When Mg2Pb3 (space group R-3m) is calculated with DFT (r2SCAN), the cell volume per atom is 27 Å³/atom.
We ran DFT (LDA) on Al2In6N5As3 (space group Cm, No. 8) and found that its electronic DOS in a window of about ±0.4 eV centered on the Fermi energy is 0.107 states/eV per atom.
We ran DFT (r2SCAN) on Al5In3P6As2 (space group R3m, No. 160) and found that its min. optical phonon freq. at Γ (imag. as negative) is 32.50 1/cm and its in-plane (⊥ c) lattice thermal conductivity at room temperature is 30.95 W m-1 K-1.
We ran DFT (r2SCAN) on GaAl3N4 (space group P3m1) (+1.2% uniaxial strain along [0001]) and found that its min. optical phonon freq. at Γ (imag. as negative) is 128.1 1/cm, its average κ_L at room temperature is 156.5 W m-1 K-1, its in-plane (⊥ c) lattice thermal conductivity at room temperature is 191.7 W m-1 K-1, its lattice thermal conductivity in the c direction at room temperature is 86.28 W m-1 K-1 and its mean κ_lat of the monoisotopic crystal at room temperature is 162.5 W m-1 K-1.
When CdKSbCl6 (space group P312, No. 149) (-2% biaxial strain parallel to (0001)) is calculated with DFT (r2SCAN), the ε_s is 12.
We ran PET-OMAD-S (machine-learned potential) on SnAlCuSe4 (space group I-4, No. 82) (-2% biaxial strain parallel to (001)) (remark: without LO-TO splitting) and found that its maximum zone-center phonon frequency (no LO-TO splitting) is 356 1/cm.
We ran PET-OMAD-S (machine-learned potential) on Au (space group R-3m, No. 166) and found that its cell volume per atom is 17 Å³/atom. Experiment gives Au (Fm-3m) a volume of 16.96 Å³/atom (diffraction).
When ordered Ba0.5Sr0.5Cl2 (space group R-3m, No. 166) is calculated with DFT (LDA), the hole effective mass (harmonic mean over directions) is 1.205 m₀.
When Co4RhZr (space group F-43m, No. 216) is calculated with DFT-PBEsol, the elastic modulus C44 is 92.74 GPa, the maximum site-projected spin moment is 1.530 μ_B, the Poisson's ratio (Voigt–Reuss–Hill average) is 0.323, the longitudinal acoustic velocity (polycrystalline average) is 5.963 km s⁻¹, the polycrystalline shear wave velocity is 3.052 km s⁻¹ and the elastic-constant Debye temperature T_D is 438.3 K.
When InLuB2O6 (space group R-3, No. 148) is calculated with DFT-PBEsol (remark: without LO-TO splitting), the maximum zone-center phonon frequency (no LO-TO splitting) is 1226 1/cm.
We ran MS-B86bl on L21 GaFe2Mn (space group Fm-3m, No. 225) (remark: not the ground state; doubtful) and found that its formation enthalpy is 0.0 eV atom⁻¹.
When ScGaAl2N4 (space group P2/m) is calculated with DFT-PBEsol, the hole effective mass (harmonic mean over directions) is 0.512 m₀, the Voigt–Reuss–Hill shear modulus is 164.6 GPa, the Young's modulus E in the Hill approximation is 401.1 GPa, the Poisson's ratio (Voigt–Reuss–Hill average) is 0.218 and the longitudinal acoustic velocity (polycrystalline average) is 9.557 km s⁻¹.
We ran LAK on Sr2Rh3Al (space group R-3m) and found that its calculated band-gap energy is 0.0 eV.
When ZnHgCa2Te4 (space group R3m, No. 160) is calculated with r2SCAN+D4 (remark: without LO-TO splitting), the maximum zone-center phonon frequency (no LO-TO splitting) is 236 1/cm.
We ran DFT (r2SCAN) on Na2K2SiO4 (space group C2/m, No. 12) and found that its density is 2.948 g cm⁻³, its average nearest-neighbor distance ⟨d_NN⟩ is 2.058 Å, its cell length a is 12.11 Å, its lattice parameter b is 3.140 Å, its length of lattice vector c is 8.224 Å and its cell angle beta (conventional cell) is 128.8 deg.
We ran PET-OMAD-S (machine-learned potential) on BiCa2I (space group R-3m, No. 166) (remark: without LO-TO splitting) and found that its maximum zone-center phonon frequency (no LO-TO splitting) is 186 1/cm.
When LaZnSn2Si (space group I4mm) (on the lattice of LaZnAl2Si) is calculated with DFT (LDA), the electronic DOS in a window of about ±0.2 eV centered on the Fermi energy is 0.457 states/eV per atom.
When Co4AuSc (space group F-43m, No. 216) is calculated with r2SCAN+rVV10, the magnetic moment per atom is 1.1 μ_B/atom.
When NbTa2 (space group I4/mmm, No. 139) is calculated with vdW-DF-cx (remark: without LO-TO splitting), the maximum zone-center phonon frequency (no LO-TO splitting) is 182 1/cm.
When zincblende GaSb is calculated with hybrid DFT (HSE06), the calculated band-gap energy is 0.7 eV. In the lab, it shows a band gap of 0.7 eV (ZnS type, 298 K).
We ran AFQMC on perovskite KZnF3 (space group Pm-3m) and found that its cell volume per atom is 13 Å³/atom. In experiments on it, the volume is 13.29 Å³/atom (diffraction).
We ran PET-MAD-S 1.6 (machine-learned potential) on ordered Sn1.25Si0.75Pb (space group P3m1, No. 156) (at the lattice parameters of Sn5Ge4Si3) and found that its min. optical phonon freq. at Γ (imag. as negative) is -31.30 1/cm.
We ran mBJ on Hg2MgTe3 (space group Imm2, No. 44) and found that its electron effective mass m* is 0.10 m₀.
When ordered W0.5Mo0.5 (space group P2_1/m, No. 11) is calculated with DFT (r2SCAN), the density is 14.72 g cm⁻³, the average nearest-neighbor distance ⟨d_NN⟩ is 2.733 Å, the cell length a is 2.740 Å, the lattice parameter b is 4.462 Å, the length of lattice vector c is 5.244 Å and the cell angle beta (conventional cell) is 100.0 deg.